{"compound": "SrPbSn2O6", "space_group": "Amm2", "method": "DFT (PBE)", "effective mass of electrons [mₑ]": 0.52}
{"compound": "ordered Ge₀.₅Si₂.₅N₄", "space_group": "Pm, monoclinic", "method": "DFT (PBEsol)", "effective mass of electrons [mₑ]": 0.47}
{"compound": "2H-WSSe", "system": "strained +3% in shear between [11̄00] and [112̄0]", "method": "GFN1-xTB (tight binding)", "calculated Eg [eV]": 1.51, "measured": "WSSe (P3m1): optical gap 1.84 eV (film, 1 layer, photoluminescence band centre)"}
{"compound": "ordered Hf₀.₇₅Ti₀.₂₅S₂", "space_group": "P4̄m2, tetragonal", "method": "WC", "effective mass of electrons [mₑ]": 0.18}
{"compound": "C40 NbSi₂", "space_group": "P6₄22, hexagonal", "system": "(0001) biaxial strain, ε = -3.6%", "method": "WC", "electronic DOS in a window of about ±0.2 eV centered on the Fermi energy [states/eV per atom]": 0.439}
{"compound": "SnMo₃Te₈", "space_group": "Pm, monoclinic", "method": "optB88-vdW", "remark": "doubtful: it includes the strain energy of another functional's geometry", "formation enthalpy [eV atom⁻¹]": -0.09}
{"compound": "Sr4RhSbO8", "space_group": "C2/m", "system": "+0.75% uniaxial strain along [010]", "method": "DFT (PBEsol)", "mean atomic volume [Å³/atom]": 14.2}
{"compound": "MgCdZn2O4", "space_group": "Pm", "method": "PBE+D3", "hole eff. mass (directional harmonic avg.) [mₑ]": 0.542}
{"compound": "wurtzite BeO", "space_group": "P63mc", "system": "+1.6% biaxial strain in the (10-10) plane", "method": "revPBE+D3(BJ)", "remark": "doubtful; without LO-TO splitting", "highest-frequency Γ mode without LO–TO splitting [1/cm]": 975, "measured": "unstrained BeO (bromellite, P63mc): highest zone-centre phonon 1097 cm⁻¹ (Raman)"}
{"compound": "wurtzite GaAs", "system": "under uniaxial strain of -2.25% in the [112̄0] direction", "method": "GW (G₀W₀@PBE)", "calculated Eg [eV]": 1.32, "measured": "unstrained GaAs (zincblende, F-43m): band gap 1.43 eV"}
{"compound": "paraelectric SbSI", "system": "under uniaxial strain of +2.4% in the [010] direction", "method": "rev-vdW-DF2", "strain-induced change in total energy [meV/atom]": 2.503, "longitudinal stress in uniaxial tension (+) or compression (−) [GPa]": 1.113}
{"compound": "CuInSn₂O₆", "space_group": "Pmm2, orthorhombic", "method": "DFT-LDA", "electronic DOS in a window of about ±0.2 eV centered on the Fermi energy [states/eV per atom]": 0.246, "maximum atom-resolved spin moment [Bohr magnetons]": 0.000, "spin polarization near EF [%]": -65.05}